DFT results

According to GGA-PBE, monoclinic LaHfNbO6 in #5 has a volume per atom of 14.2 A^3/atom.
At the r²SCAN level, orthorhombic Mo2Mn2FeB2 in #59 shows a volume per atom of 11.6 A^3/atom.
At the r²SCAN level, monoclinic Hg2Pt3O8 in #12 shows a volume per atom of 13.3 A^3/atom.
According to r²SCAN, tetragonal KIn2NbS4 in #121 has a volume per atom of 28.0 A^3/atom.
In the lab, K2PtCl6 (Fm-3m) shows a volume of 25.08 Å³/atom (22 K, diffraction). According to r²SCAN, antifluorite K2PtCl6 in #225 has a volume per atom of 26.1 A^3/atom.
According to r2SCAN+U, triclinic CrMo2O5 in #2 has a volume per atom of 11.4 A^3/atom.
According to r²SCAN, trigonal Ru2CuBe3 in #164 (non-spin-polarized) has a volume per atom of 10.2 A^3/atom.
According to GGA-PBE, rhombohedral Ba3Fe4O8Br2 in #148 has a volume per atom of 19.9 A^3/atom.
According to r²SCAN, tetragonal Cu3(NH3)4Br4 in #87 has a volume per atom of 12.8 A^3/atom.
According to r²SCAN, Mn2Bi3 in Ibam has a volume per atom of 26.2 A^3/atom.
According to r²SCAN, tetragonal CaMnPb in #129 has a volume per atom of 26.0 A^3/atom.
At the r2SCAN+rVV10 level, monoclinic Nb4Te17I4 in #15 shows a volume per atom of 34.6 A^3/atom.